Task: estimate the PBEsol result for Sr incorporated on the Rb sublattice (Sr_Rb) in PtCsRbI₆ (F-43m) (1/4 substitution) (remark: doubtful).
Answer: energy of substitution -1.46 eV

Q: What does vdW-DF-cx give for In₅AlNi₂ (P2/m)?
A: The density of electronic states g(E) within roughly 0.4 eV on either side of the Fermi level is 0.426 states/eV per atom.

Task: estimate the LDA result for Ta₂AsP (Imm2).
Answer: density of electronic states g(E) within roughly 0.2 eV on either side of the Fermi level 0.131 states/eV per atom, polycrystalline shear modulus in the Voigt-Reuss-Hill approximation 118.4 GPa and polycrystalline Young's modulus (Hill) 299.8 GPa

Q: What does PBE+D3(BJ) give for WNbTaSe₆ (Cm) (remark: doubtful: the average over energy may be far from the value at the Fermi level itself, and can even change the other way)?
A: The density of electronic states g(E) within roughly 0.4 eV on either side of the Fermi level is 0.398 states/eV per atom.

Task: estimate the PET-MAD-S 1.6 (machine-learned potential) result for InGaAsP (Pmn21).
Answer: heat of formation -0.41 eV/atom

Q: What does LDA give for a neutral interstitial C atom (Cᵢ) in Nb₃Ta₂HfN₆ (Pm) (24 atoms per supercell)?
A: The density of electronic states g(E) within roughly 0.4 eV on either side of the Fermi level is 0.242 states/eV per atom.

Q: What does PBEsol give for Heusler SnMnNi₂(110) surface (d_slab = 6.3 Å)?
A: The electron work function is 4.60 eV.

Q: What does rVV10 give for Mo₂SSe₂Te (P3m1)?
A: The calculated maximum gap around the Fermi energy is 0.399 eV and the calculated E_LUMO − E_HOMO is 0.399 eV.

Task: estimate the MACE-MPA-0 (machine-learned potential) result for Ga2Al2As3P (Pm).
Answer: enthalpy of mixing ΔH_mix from the Pmc21 end members GaAlAs₂ and GaAlP₂ 2.109 meV per atom

Task: estimate the r²SCAN+rVV10 result for oP10-iron tetraboride(010) surface (d_slab = 10.5 Å) (remark: doubtful).
Answer: density of electronic states g(E) within roughly 0.2 eV on either side of the Fermi level 0.237 states/eV per atom

Q: What does r2SCAN give for Al₂Ga₄SbAs₅ (Cm) (remark: doubtful: it includes the strain energy of another functional's geometry)?
A: The enthalpy of mixing ΔH_mix from the Cm end members Ga₂AlSb₃ and Ga₂AlAs₃ is 17.56 meV per atom.

Q: What does HSE06 give for a two-dimensional crystal of BiSbTe₃ (C2/m) (2 ML)?
A: The calculated electronic band gap is 0.71 eV.

Q: What does PBEsol give for a neutral O self-interstitial (Oᵢ) in In₂GeSiO₇ (Cm) (pure-element reservoirs, 33-atom supercell)?
A: The E_form is 1.58 eV.

Q: What does HSE06 give for a (11-20) slab of AlInN₂ (slab thickness of about 8 Å, indexed in the ordered cell, In atoms nearest the surface replaced with Ga)?
A: The calculated direct gap E_g,dir is 2.472 eV.

Experimentally, SiC (P63mc) has a volume of 10.34 Å³/atom (diffraction).
Q: What does SevenNet-l3i5 (machine-learned potential) give for wurtzite carborundum?
A: The volume is 10.5 Å³/atom.

Task: estimate the r2SCAN result for the (110) surface plane of chromium tetraboride (CrB₄) (Immm) (d_slab = 9.7 Å) (remark: doubtful).
Answer: density of electronic states g(E) within roughly 0.2 eV on either side of the Fermi level 0.306 states/eV per atom